Calculated properties

formula; symmetry; system; experiment; method; remark; result
rock-salt aluminum antimonide; -; -; AlSb (sphalerite, F-43m): formation enthalpy = -12.44 kcal/mol (298 K, extrapolated from 800 K with constant ΔCp, solid-electrolyte emf); revTPSS; -; ΔEf 0.04 eV per atom
barium strontium oxide Ba2SrO3; P-3m1, trigonal; at 2 GPa; -; PBE; -; "min. optical phonon freq. at Γ (imag. as negative) 59.82 cm-1; average high-frequency dielectric constant 4.168"
SnSi6C7; R3m, rhombohedral; -; -; PET-MAD-S 1.6+D3(BJ) (machine-learned potential); -; "arithmetic mean of the Voigt and Reuss shear moduli 154.8 GPa; polycrystalline Young's modulus (Hill) 368.2 GPa; elastic modulus C11 420.2 GPa; elastic modulus C12 103.5 GPa; elastic modulus C13 60.61 GPa; elastic modulus C33 490.0 GPa"
Sc2AlN3; Immm; +1.5% biaxial strain in the (001) plane; -; LDA; -; computed energy gap 0.35 eV
theta-alumina; C2/m, monoclinic; +1% biaxial strain in the (001) plane; unstrained Al2O3 (θ, C2/m): band gap = 7.4 eV; revPBE+D3(BJ); -; computed energy gap 4.70 eV
ordered Mg0.5Cd0.5S0.5Te0.5; P3m1, trigonal; -; -; HSE06; -; computed energy gap 1.55 eV
Ge5SiP6; Cm, monoclinic; +1.2% uniaxial strain along [100]; -; PBE+D3(BJ); -; "maximum first-shell Ge–neighbour separation r_max 2.483 angstrom; average transverse strain -0.118 %"
intermetallic RuFe; Cmmm, orthorhombic; -; -; r2SCAN; -; net magnetic moment μ 2.05 μB/atom
rubidium silver nickel oxide RbAgNiO2; Cccm, orthorhombic; -; -; r2SCAN; -; largest atomic spin magnetic moment 1.510 Bohr magnetons
InAlO3; P63/mmc; -; -; PBE; -; average volume per atom 11.4 Å³/atom
ordered GaAs0.5Sb0.5; P-4m2, tetragonal; -; GaAs0.5Sb0.5 (alloy, F-43m): band gap = 0.81 eV; PBE+D4; -; computed energy gap 0.00 eV
AlInN2; R-3m; -; -; PBE; -; average volume per atom 10.7 Å³/atom
ordered Ge0.25Si0.75O2; Imm2, orthorhombic; -; -; PBE; -; ΔE vs. Cmmm order 2.177 meV per atom
Pb4C3Ge; R3m, rhombohedral; -; -; rVV10; -; ΔEf 1.22 eV per atom
LiVSiO4; Cmcm, orthorhombic; -; -; PBE+U; -; largest atomic spin magnetic moment 1.900 Bohr magnetons
MAX-phase Mo2GaC; -; +0.75% biaxial strain in the (0001) plane; unstrained Mo2GaC (P63/mmc): a = 3.01, c = 13.18 Å (powder), density = 8.79 g/cm³ (theoretical density from lattice parameters); PBEsol; -; "unit-cell parameter a 3.058 angstrom; unit-cell edge length c 12.96 angstrom; crystallographic density Dx 8.660 g/cm³; mean nearest-neighbour distance 2.263 angstrom; smallest first-neighbour distance of molybdenum 2.105 angstrom; maximum first-shell Mo–neighbour separation r_max 2.105 angstrom"
Sr2ScTaO6; Pmm2; -; -; SevenNet-l3i5 (machine-learned potential); -; average volume per atom 13.7 Å³/atom
potassium thallium aluminum bromide K2TlAlBr6; Fm-3m, cubic; -; -; PBEsol; -; computed energy gap 2.40 eV
cubic BaZrO3; Pm-3m; started as P4mm; -; r2SCAN; doubtful: it includes the strain energy of another functional's geometry; E − E(Pm-3m) -0.01 meV per atom
Cu2InGaO4; P-3m1; -; -; GW (G0W0@PBEsol); -; computed energy gap 1.43 eV
Fe2Si5; P4/mmm; +1.5% biaxial strain in the (001) plane; -; PBE; -; "DOS near EF (about ±0.4 eV) 0.429 states/eV per atom; strain-induced change in total energy 6.059 meV per atom; mean in-plane normal stress in the tension-positive convention 4.776 GPa"
silicon diselenide; Pa-3, cubic; -; SiSe2 (Ibam): density = 3.65 g/cm³; PBE+D3(BJ); -; "crystallographic density Dx 5.393 g/cm³; mean nearest-neighbour distance 2.505 angstrom; unit-cell parameter a 6.119 angstrom; shortest interatomic distance involving Si 2.505 angstrom"
Na2LiSb3S6; P2/m, monoclinic; -; -; PBE; -; average nearest-neighbor distance at the 6-coordinate Sb site 2.770 angstrom
ordered Zr0.125Ti0.875N; C2/m, monoclinic; +1% biaxial strain in the (001) plane, other dimensions held; -; AM05; -; DOS near EF (about ±0.4 eV) 0.409 states/eV per atom
ordered Hf0.25Ti0.25Zr0.5O2; P-1, triclinic; -3% biaxial strain in the (001) plane; -; HSE06; -; computed energy gap 4.10 eV
NiAs-type MoN; P63/mmc; +1.5% biaxial strain in the (0001) plane; unstrained MoN (phase not stated): band gap = 0 eV (a metal, no gap); RPBE; -; computed energy gap 0.00 eV
MnP-type FeAs; Pnma; +1.2% shear strain between [001] and [100]; -; PBE; doubtful; DOS near EF (about ±0.2 eV) 0.288 states/eV per atom
Rb2GeS3; C2/m; +1% biaxial strain in the (100) plane; -; PBE; -; "maximum first-shell S–neighbour separation r_max 2.323 angstrom; out-of-plane strain ε⊥ for the (100) orientation -0.450 %"
YSc2N3; Immm; -; -; PBEsol; -; min. optical phonon freq. at Γ (imag. as negative) 161.4 cm-1
yttrium scandium indium nitride YSc3InN5; Cm, monoclinic; +3.6% uniaxial strain along [010]; -; PET-OMat-S+D3(BJ) (machine-learned potential); -; average volume per atom 12.4 Å³/atom
Ge2InGaTe5; P3m1, trigonal; -; -; LDA; -; ΔEf -0.15 eV per atom
ordered MoSSe0.5Te0.5; P3m1, trigonal; -3% biaxial strain in the (0001) plane, other dimensions held; -; HSE06; -; computed energy gap 0.87 eV